Sc6Ni2Si (Immm) by DFT (r2SCAN) => calculated band gap 0.0 eV
MgAl2O4 (Cmcm) by DFT (r2SCAN) => density 3.96 g/cm³, energy above competing phases 97 meV/atom, cohesive energy 6.05 eV/atom [expt.: MgAl2O4 (Fd-3m): cohesive energy = 6.101 eV per atom; MgAl2O4 (spinel): density = 3.6 g/cm³ (polycrystal, true density of electrofused product, pores excluded)]
Fe5CoGa2 (P-4m2) by DFT (r2SCAN) => volume 12 Å³ per atom
chalcopyrite-type BeSiP2 by hybrid DFT (HSE06) => calculated band gap 1.9 eV
YMo16O44 (P1) by r2SCAN+U (remark: not an altermagnet) => spin polarisation of a current along its best direction 0.00 %, largest altermagnetic splitting 0.00 eV, mean altermagnetic splitting 0.000 eV
sphalerite (zinc monosulfide) by r2SCAN+rVV10 => shear modulus 35 GPa, Young's modulus 93 GPa [expt.: shear modulus = 33 GPa (cubic, polycrystal, 293 K, isotropic average from single-crystal data), Young's modulus = 74.5 GPa (Cleartran)]
CaAl2Ge2 (P-3m1) by DFT (r2SCAN) => net moment 0.0 μB per atom
Pb4SeS3 (R-3m) by hybrid DFT (HSE06) => calculated band gap 0.8 eV
NH4Fe(SO4)2 (R3) by r2SCAN+U+rVV10 => bulk modulus 36 GPa
Zn2SeS (I-42d) by DFT (r2SCAN) => density 4.76 g/cm³, energy above competing phases 6 meV/atom
Mn23B6 (Fm-3m) by DFT (r2SCAN) => bulk modulus 104 GPa
KInTe2 (I4/mcm) by r2SCAN+rVV10 => energy of formation -0.9 eV per atom
Y2Ir2Si (C2/c), (11-1) surface by DFT (r2SCAN) => surface energy 1.4 J/m²
LaCrO3 (Pnma) by r2SCAN+U => largest atomic moment 2.37 μB, magnetisation 0.00 T, lead of parallel spins over the best other order -63.2 meV per magnetic atom [expt.: ordered moment = 2.8 μB (powder, for Cr, neutron diffraction)]
Ni4Zn (I4/m) by DFT (r2SCAN) => shear modulus 85 GPa, Young's modulus 223 GPa
Ni2InGe (P2_1/m) by r2SCAN+rVV10 => shear modulus 51 GPa, Young's modulus 135 GPa